Calculated properties

TiS3 [P21/m] (on the r2SCAN+rVV10 structure) was studied in G₀W₀@r2SCAN, where its computed band gap equals 1.1 eV. Measurements on TiS3 (P21/m) find a band gap of 1.3 eV.
inverse spinel Ga2CoO4 [Imma] was studied in DFT-r2SCAN, where its average volume per atom equals 10 A^3/atom.
Within r2SCAN, corrected for spin-orbit coupling, Os2KO6 [Fd-3m] is found to have a formation energy per atom of -1.3 eV atom⁻¹.
Within BEEF-vdW, Ga2Y [P6/mmm] is found to have an average volume per atom of 21 A^3/atom. Measurements on it find a volume of 21.10 Å³/atom (diffraction).
Within r2SCAN with independent particles and r2SCAN's gap, at 589 nm, fersmite (Nb2CaO6) (on the r2SCAN structure) is found to have an index of refraction (n) of 2.28 and a birefringence Δn of 0.0939. When Nb2CaO6 (Pbcn) is measured, the refractive index is 2.19 (along c, immersion in S-Se melts).
cubic perovskite CoRbF3 was studied in DFT-r2SCAN (remark: the highest polar mode's), where its zone-centre transverse optical phonon frequency equals 384 cm-1.
Within HSEsol, alpha-Al2O3 [R-3c] is found to have a computed band gap of 8.3 eV. Measurements on it find a band gap of 8.8 eV.
Within rev-vdW-DF2, AlB2-type VB2 [P6/mmm] is found to have a G_iso of 244 GPa, an E (polycrystalline average) of 571 GPa, a Poisson coefficient ν in the isotropic approximation of 0.170, a second-order elastic constant C11 of 687 GPa, a second-order elastic constant C12 of 122 GPa and a second-order elastic constant C13 of 129 GPa. Measurements on it find a Young's modulus of 510 GPa.
fcc Ir [Fm-3m] was studied in revPBE, where its average volume per atom equals 15 A^3/atom. In the lab, Ir (Fm-3m) shows a volume of 14.15 Å³/atom (diffraction).
Within DFT-PBE, α-ThSi2-type LaSi2 is found to have a formation energy per atom of -0.7 eV atom⁻¹. Experimentally, LaSi2 (I41/amd) has a formation enthalpy of -44.4 kcal/mol (298 K).
bixbyite-type Tm2S3 was studied in HSE06+D3 (remark: 4f levels left out), where its computed lowest direct bandgap equals 3.08 eV.
zircon-type VHoO4 was studied in HSE06+D3, where its lattice constant a equals 7.037 Å and its lattice constant c equals 6.205 Å. Measurements on it find a = 7.06, c = 6.25 Å (diffraction).
Within HSEsol, ZnSeO3 [Pbca] is found to have an average volume per atom of 13 A^3/atom. In experiments on ZnSeO3 (Pbca), the volume is 13.40 Å³/atom (diffraction).
Within B3LYP, rock-salt CrN is found to have a formation energy per atom of -0.8 eV atom⁻¹. When CrN (Fm-3m) is measured, the formation enthalpy is -123.4 kJ/mol.
Within revPBE+D3, CsCl-type CsI [Pm-3m] is found to have an average volume per atom of 49 A^3/atom. In experiments on it, the volume is 47.62 Å³/atom (diffraction).
Within SCAN, Cu4YBa2O8 [Cmmm] is found to have a spin magnetic moment μS on the copper atom of 0.54 μ_B.
Within DFT (LDA), Pb2V2O11Se2 [P-1] is found to have a computed band gap of 2.3 eV. Experiment gives Pb2V2O11Se2 (triclinic) a band gap of 2.39 eV.
Within SCAN, Tl6SI4 [P4/mnc] is found to have an average volume per atom of 38 A^3/atom. Measurements on it find a volume of 36.69 Å³/atom (293 K, diffraction).
stannite-type SnCoCu2S4 was studied in r2SCAN+rVV10 (remark: in its own antiferromagnetic order), where its magnetization M equals 0.0 μB/atom.
Within B3LYP, forsterite (Mg2SiO4) [Pnma] is found to have a G_iso of 77.6 GPa, an E (polycrystalline average) of 193 GPa, a Poisson coefficient ν in the isotropic approximation of 0.243, a second-order elastic constant C11 of 195 GPa, a second-order elastic constant C12 of 70.0 GPa and a second-order elastic constant C13 of 61.4 GPa. In the lab, it shows a shear modulus of 82 GPa (α (olivine)), a Young's modulus of 198 GPa (296 K, from the bulk modulus and Poisson's ratio measured by Chung) and a Poisson's ratio of 0.238 (300 K, isotropic average from elastic moduli).
stolzite (WPbO4) was studied in DFT-r2SCAN, where its atomisation energy per atom equals 5.75 eV atom⁻¹.
Within MS2, CuBa2TeO6 [C2/m] is found to have a lattice constant a of 10.288 Å, a unit-cell edge length b of 5.715 Å, a lattice constant c of 10.148 Å and a β angle of 107.60 degrees.
Within G₀W₀@PBE, trigonal SbI3 (on the r2SCAN+rVV10 structure) is found to have a computed band gap of 2.9 eV. As measured, it has a band gap of 2.3 eV.
Within revPBE+D3, half-Heusler CoTiSb [F-43m] is found to have a computed band gap of 1.1 eV.